Simulation summary

| Formula | Symmetry | Method | Atomic volume [Å³ per atom] | measured |
|---|---|---|---|---|
| Ba2CuSn3 | #69 | r2SCAN+rVV10 | 32.2 | - |
| V4Co2N | #227 | r²SCAN | 11.2 | - |
| tin triphosphide | #166 | r2SCAN+rVV10 | 20.9 | volume = 20.65 Å³/atom (diffraction) |
| Sr2AlSbO6 | #87 | r2SCAN+rVV10 | 11.6 | - |
| chalcopyrite CuGaS2 | I-42d | B3LYP | 19.9 | volume = 18.75 Å³/atom (diffraction) |
| Nb2Ge | I4/mcm | r²SCAN | 17.0 | - |
| Sc2InSn3 | #141 | r²SCAN | 23.2 | - |
| Ta4GaSi | #97 | r²SCAN | 16.4 | - |